Q: What does LDA (VWN) give for tetragonal CeCu₂Ge₂ (I4/mmm, no. 139)?
A: The calculated bandgap energy is 0.00 eV.
In the lab, it shows a band gap of 0 eV (a metal, no gap).

Q: What does HSEsol give for CdSe (P3$_{1}$21, no. 152)?
A: The calculated bandgap energy is 1.02 eV.
When CdSe (phase not stated) is measured, the band gap is 1.74 eV (bulk, direct).